crystal  symmetry  theory  cell volume per atom [Å³ per atom]  experimental value
wakefieldite-(Nd) (NdVO4)  -  PBE0  14.5  volume 14.39 Å³/atom (diffraction)
m-LaVO4  -  MS2  13.8  volume 13.90 Å³/atom (293 K, diffraction)
fluorite-type LaH2  Fm-3m, #225  vdW-DF-cx  14.7  volume 15.00 Å³/atom (diffraction)
monoclinic CrS  -  PBE0  17.5  CrS (P63/mmc): volume 14.81 Å³/atom (diffraction)